Computed values

| crystal | space group | theory | remark | result | measured |
|---|---|---|---|---|---|
| C15H14BrNO3 | P-1 | r2SCAN + SOC | - | VB spin splitting 0.00 meV; spin-splitting coefficient α_VB 0.00 eV Å; spin splitting of the conduction band 0.00 meV; conduction-band spin-splitting coefficient α 0.00 eV Å | - |
| tetragonal Cr1 F6 Hf1 | I4/mmm | r2SCAN+U | - | magnitude of m_s(Cr) with SOC 3.17 μB | - |
| SrAuScSe3 | Cmcm | r2SCAN meta-GGA | - | E_f -1.54 eV atom⁻¹ | - |
| monoclinic Cl8 O1 Ta2 | C2/m | r2SCAN+rVV10 shifted to the HSE06 gap | - | static index of refraction (electronic only) 1.84; ε_∞ 3.38; RI at 589 nm 1.90; static electronic birefringence 0.091; birefringence at 589 nm 0.117; Abbe value 19 | - |
| monoclinic C10H14CoN8O2 | C2/m | r2SCAN+rVV10 | - | mean Bader basin volume V_Bader of Co 8.8 Å3; mean Bader basin volume V_Bader of C 8.1 Å3; mean Bader basin volume V_Bader of O 15.7 Å3; mean Bader basin volume V_Bader of N 16.4 Å3; mean Bader basin volume V_Bader of H 6.5 Å3 | - |
| hexagonal Ga1 Ni6 Sn1 | P-6m2 | r2SCAN meta-GGA | - | EFG V_zz (Ga) -1.20 ×10²¹ V/m²; EFG asymmetry parameter η at the Ga site 0.23; Ga quadrupolar coupling magnitude 4.96 MHz; highest zero-field quadrupole resonance frequency of the Ga nuclei 2.50 MHz; EFG V_zz (Sn) -1.10 ×10²¹ V/m²; EFG asymmetry parameter η at the Sn site 0.42 | - |
| hexagonal F6 K2 Ti1 | P63mc | r2SCAN shifted to the HSE06 gap | - | n(E ⊥ c) at 589 nm 1.52; refractive index n_c at 589 nm 1.51 | F6 K2 Ti1 (P-3m1): refractive index = 1.476 (powder, at 589 nm, in the basal plane, grain immersion in white light), refractive index = 1.456 (powder, at 589 nm, along c, grain immersion in white light) |
| Rb2MoI2Cl4 | I4/mmm | r2SCAN+U+rVV10 shifted to the HSE06 gap | - | theoretical optical absorption onset relative to E_g 1.62 eV; direct absorption onset at α = 10 μm⁻¹ 3.05 eV; direct optical absorption coefficient α at λ = 589 nm 0.24 per μm; η_max of an ideal 0.5 μm thick solar cell (direct transitions only) 6.9 % | - |
| SrAu3Sn | I4mm | r2SCAN meta-GGA | - | ε″ (interband, 0.5 eV) 42; ε″ (interband, 0.75 eV) 36; ε″ (interband, 1 eV) 32; ε″ (interband, 1.25 eV) 28; ε″ (interband, 1.5 eV) 41; ε″ (interband, 2 eV) 20 | - |
| monoclinic N2 P1 S3 Y6 | C2/m | r2SCAN meta-GGA | - | bulk elastic modulus 109 GPa | - |
| monoclinic Mo5 W2 | C2/m | r2SCAN meta-GGA | metallic, and in good metals electrons carry most of the heat | Pugh's ratio B/G 2.09; longitudinal elastic wave velocity (v_l) 6.05 km s⁻¹; sound velocity v_T (shear mode) 3.27 km s⁻¹; Debye sound velocity v_D 3.65 km s⁻¹; Debye temperature 434 K; minimum lattice thermal conductivity κ_min 1.1 W/mK | - |
| orthorhombic Pt1 Rh5 Zn6 | Cmmm | r2SCAN meta-GGA | - | density of states at the Fermi energy including spin-orbit interaction 0.41 per eV per atom; spin-orbit-corrected cohesive energy E_coh 3.83 eV atom⁻¹ | - |
| hexagonal Sn3 Ti5 Zn1 | P63/mcm | r2SCAN meta-GGA | - | density of states at the Fermi energy including spin-orbit interaction 0.61 per eV per atom | - |
| monoclinic Bi3 Sb1 Te2 | C2/c | HSE06 hybrid DFT | - | theoretical E_gap 0.00 eV | - |
| tetragonal Cu1 F3 Fr1 | P4/mbm | HSE06 hybrid DFT | - | theoretical E_gap 4.94 eV | - |
| orthorhombic Cu2 Mg1 S2 Se2 Si1 | Fmm2 | r2SCAN meta-GGA | - | Mg quadrupolar coupling magnitude 5.86 MHz; highest zero-field quadrupole resonance frequency of the Mg nuclei 1.69 MHz; EFG V_zz (Si) -0.064 ×10²¹ V/m²; EFG asymmetry parameter η at the Si site 0.63; EFG V_zz (Se) 25.0 ×10²¹ V/m²; EFG asymmetry parameter η at the Se site 0.10 | - |
| tetragonal Fe1 Ni1 P1 | I-4m2 | r2SCAN meta-GGA | - | nearest-neighbour bond length d(Fe–P) 2.28 Å; nearest-neighbour bond length d(Ni–P) 2.28 Å | - |
| tetragonal Pt2 Y2 Zr1 | P4/mbm | r2SCAN meta-GGA | - | Fermi-level density of states 0.94 per eV per atom | - |
| In2HfF6 | P-3m1 | r2SCAN meta-GGA | - | nearest-neighbour bond length d(Hf–F) 2.00 Å; nearest-neighbour bond length d(In–F) 2.30 Å | - |
| rhombohedral K1 Se2 Yb1 | R-3m | r2SCAN+rVV10 | - | bulk elastic modulus 40 GPa | - |
| orthorhombic C1 Sn1 V3 | Cmcm | r2SCAN meta-GGA | - | EFG V_zz (Sn) 18.1 ×10²¹ V/m²; EFG asymmetry parameter η at the Sn site 0.33; EFG V_zz (C) 0.16 ×10²¹ V/m²; EFG asymmetry parameter η at the C site 0.55 | - |
| Sc2In3 | Fdd2 | r2SCAN meta-GGA | - | ρλ along the worst axis 26.6 ×10⁻¹⁶ Ω m² | - |
| monoclinic Cl2 Ni2 O3 Te1 | P21/m | r2SCAN+U+rVV10 | - | average partial charge on nickel by Bader partitioning 1.30 e; average partial charge on tellurium by Bader partitioning 2.38 e; average partial charge on chlorine by Bader partitioning -0.65 e; average partial charge on oxygen by Bader partitioning -1.23 e | - |
| La2PtSn3 | Cm | r2SCAN meta-GGA | - | elastic shear modulus 28.1 GPa; E 74.8 GPa; Poisson ratio (ν) 0.33; mass density 8.62 g/cm³; bulk modulus 72.9 GPa; A_U 1.0 | - |